First-principles data

WMo₂GeSi₅ (space group Cm) (uniaxially strained by -3.6% along [010]) was studied in r2SCAN, where its cell volume per atom equals 13 A^3/atom.
Within PBE+D3(BJ), Cd₂HgS₂Se (space group P3m1) is found to have a cell volume per atom of 27 A^3/atom.
CoCuHg2 (space group P4/mmm) was studied in PBE, where its cell volume per atom equals 16 A^3/atom.
Li₂Ni₃Si (space group P4₃32) was studied in PBE, where its cell volume per atom equals 12 A^3/atom.
zincblende SiC (-2% isotropic strain within the (111) plane) was studied in rSCAN, where its cell volume per atom equals 10 A^3/atom. When unstrained SiC (F-43m) is measured, the volume is 10.35 Å³/atom (diffraction).
Pd was studied in PET-OMat-S (machine-learned potential), where its cell volume per atom equals 15 A^3/atom. As measured, it has a volume of 14.75 Å³/atom (diffraction).
Within PET-MAD-S 1.6 (machine-learned potential), Ba2H3NO6 (space group P-62m) (+1% uniaxial strain along [0001]) is found to have a cell volume per atom of 13 A^3/atom. Experimentally, unstrained Ba2H3NO6 (P-62m) has a volume of 13.09 Å³/atom (150 K, diffraction).
Mg₄GeSiO₈ (space group P3m1) (-1.5% isotropic strain within the (0001) plane) was studied in PBE, where its cell volume per atom equals 11 A^3/atom.
TaVO₅ (space group I4mm) was studied in PBEsol, where its cell volume per atom equals 17 A^3/atom. Experiment gives TaVO5 (Pnma) a volume of 16.19 Å³/atom (diffraction).
Within PBEsol, In₃Al₃N₅P (space group P3m1) (+1.5% isotropic strain within the (0001) plane) is found to have a cell volume per atom of 15 A^3/atom.
YCo₅ (space group P6/mmm) was studied in r2SCAN, where its cell volume per atom equals 14 A^3/atom. Measurements on it find a volume of 14.06 Å³/atom (diffraction).
Nb₂CoCuSn₂ (space group P3m1) was studied in PBEsol, where its cell volume per atom equals 16 A^3/atom.
Cs₂TlBiBr₆ (space group Fm3̄m) (-0.8% isotropic strain within the (001) plane) was studied in PET-OMAD-S+D3(BJ) (machine-learned potential), where its cell volume per atom equals 38 A^3/atom.
BC₂N (space group Pmm2) was studied in SevenNet-l3i5 (machine-learned potential), where its cell volume per atom equals 6 A^3/atom.
Within MACE-MPA-0 (machine-learned potential), CuS (space group P4₂/mmc) (uniaxially strained by +1% along [110]) is found to have a cell volume per atom of 18 A^3/atom. Measurements on unstrained CuS (P63/mmc) find a volume of 17.01 Å³/atom (diffraction).
Within PBEsol, FeCoPtNi (space group Pmmm) is found to have a cell volume per atom of 12 A^3/atom.